With HSE06, we obtain for Rb3SbSe4 (space group I-43m) an atomic volume of 37 Å3/atom.
With PBEsol, we obtain for ordered AlP$_{0.75}$Sb$_{0.25}$ (space group R3m) (+1.2% [0001] uniaxial strain) an atomic volume of 23 Å3/atom.
With HSE06, we obtain for ordered Hf$_{0.5}$Ti$_{0.5}$Ta$_2$ (space group F$\bar{4}$3m) an atomic volume of 19 Å3/atom.
Calculations on In$_2$Ga$_3$As$_3$Sb$_2$ (space group R3m) with PBEsol yield an atomic volume of 27 Å3/atom.
With PET-OMat-S (machine-learned potential), we obtain for Fe$_2$CoNi$_3$ (space group P2/m) an atomic volume of 11 Å3/atom.
With BEEF-vdW, we obtain for CdGe$_2$As$_2$ (space group R$\bar{3}$m) an atomic volume of 23 Å3/atom.
Calculations on ordered Mg$_{0.5}$Hg$_{0.5}$Te (space group C2/m) with PBEsol yield an atomic volume of 29 Å3/atom.
With r²SCAN+rVV10, we obtain for Fe$_4$Sn$_3$ (space group I4/mmm) an atomic volume of 17 Å3/atom.
With SG4, we obtain for AuCu$_5$ (space group P4/mmm) an atomic volume of 12 Å3/atom.
Calculations on WC-type ruthenium monoboride ((10$\bar{1}$0) in-plane biaxial strain of -1%) with r²SCAN yield an atomic volume of 10 Å3/atom.
Calculations on ordered Ba$_{0.5}$Ca$_{0.5}$N$_6$ (space group Pm) with vdW-DF-cx yield an atomic volume of 14 Å3/atom.
Calculations on LaCuO3 (space group R-3c) with MACE-MPA-0 (machine-learned potential) yield an atomic volume of 12 Å3/atom. Experimentally, it has a volume of 11.54 Å³/atom (diffraction).